Simulation summary

| compound | symmetry | case | method | remark | result | observed |
|---|---|---|---|---|---|---|
| calcium fluoride | Fm-3m | +0.5% uniaxial deformation along [001] | PET-MAD-S 1.6 (machine-learned potential) | - | energy relative to the unstrained cell 0.146 meV/atom; uniaxial stress, positive in tension 0.671 GPa | - |
| Co2ZrSi2 | I4/mmm | - | DFT-PBEsol | - | density 6.698 g/cm³; mean distance to the nearest neighbour 2.350 Å; lattice constant a 3.705 Å; lattice constant c 9.584 Å; mean distance from the Co site to its 4 nearest neighbours 2.221 Å | - |
| Ga3AlP4 | P-4m2 | - | PET-OMAD-S (machine-learned potential) | - | bulk modulus 79 GPa | - |
| LaCu2Si2 | I4/mmm | - | DFT-PBEsol | - | density 6.457 g/cm³; mean distance to the nearest neighbour 2.550 Å; lattice constant a 4.102 Å; lattice constant c 9.849 Å; mean distance from the La site to its 16 nearest neighbours 3.174 Å | a = 4.152, c = 9.932 Å (ThCr2Si2 type, powder, 300 K, X-ray diffraction) |
| hcp magnesium metal | P6<sub>3</sub>/mmc | +1.5% biaxial strain parallel to (0001), zero out-of-plane strain | SevenNet-l3i5 (machine-learned potential) | - | energy relative to the unstrained cell 2.514 meV/atom; mean in-plane stress, positive in tension 1.136 GPa | - |
| CdHgTe2 | P3m1 | - | RPBE | - | formation energy -0.4 eV/atom | - |
| AlB2-type tantalum diboride | P6/mmm | (11-20) in-plane biaxial strain of -1% | DFT (r2SCAN) | - | phonon-limited resistivity at 300 K 10 μΩ cm | unstrained TaB2 (hexagonal, P6/mmm): resistivity 37 μΩ cm |
| Al3GaN4 | P-4m2 | - | PET-OMAD-S (machine-learned potential) | without LO-TO splitting | highest zone-center phonon frequency 803 cm-1 | - |
| lanthanum yttrium oxide | P3m1 | P = 3 GPa | DFT-PBEsol | - | volume 14 Å³/atom | - |
| zinc-blende SnGe | - | - | r2SCAN+D3(BJ) | - | density of states within about 0.2 eV of the Fermi level 0.011 states/eV per atom | - |
| TiNbCu2 | Pmmm | - | DFT (r2SCAN) | - | bulk modulus 154 GPa | - |
| CdMgSe2 | R3m | - | DFT-PBEsol | - | elastic constant C33 77.49 GPa; elastic constant C44 13.02 GPa; Poisson's ratio (Hill average) 0.362; longitudinal speed of sound in a polycrystal 3.944 km/s; transverse speed of sound in a polycrystal 1.832 km/s; elastic Debye temperature 204.3 K | - |
| NiAs-type nickel(II) telluride | P6<sub>3</sub>/mmc | - | DFT (r2SCAN) | - | bulk modulus 106 GPa | bulk modulus 103 GPa |
| anti-NiAs-type niobium mononitride | - | - | SCAN | - | density of states within about 0.2 eV of the Fermi level 0.182 states/eV per atom; mean Fermi velocity 4.850 10⁵ m/s | - |
| Nb | Im-3m | - | DFT (r2SCAN) | - | Drude plasma energy (mean over directions) 9.263 eV; resistivity times mean free path, ρλ (mean over directions) 3.965 10⁻¹⁶ Ω m² | plasma energy 7.91 eV (from infrared Drude fit, optical), product of resistivity and mean free path 3.72 10⁻¹⁶ Ω m² (the material constant of Mayadas et al.) |
| zinc-blende gallium(III) arsenide | - | +4.5% biaxial strain parallel to (001), zero out-of-plane strain | PET-MAD-S 1.6+D3(BJ) (machine-learned potential) | - | energy relative to the unstrained cell 38.22 meV/atom; mean in-plane stress, positive in tension 5.560 GPa | - |